PET-OMat-S (machine-learned potential) run on nickel monoaluminide (NiAl) in R-3m finished: atomic volume = 12.6 Å³ per atom; vs lab value: NiAl (Pm-3m): volume 11.96 Å³/atom (diffraction)
DFT (LDA) run on Ba4PbZr5O15 in Cmmm (remark: doubtful: it includes the strain energy of another functional's geometry) finished: ΔH_f = -3.50 eV per atom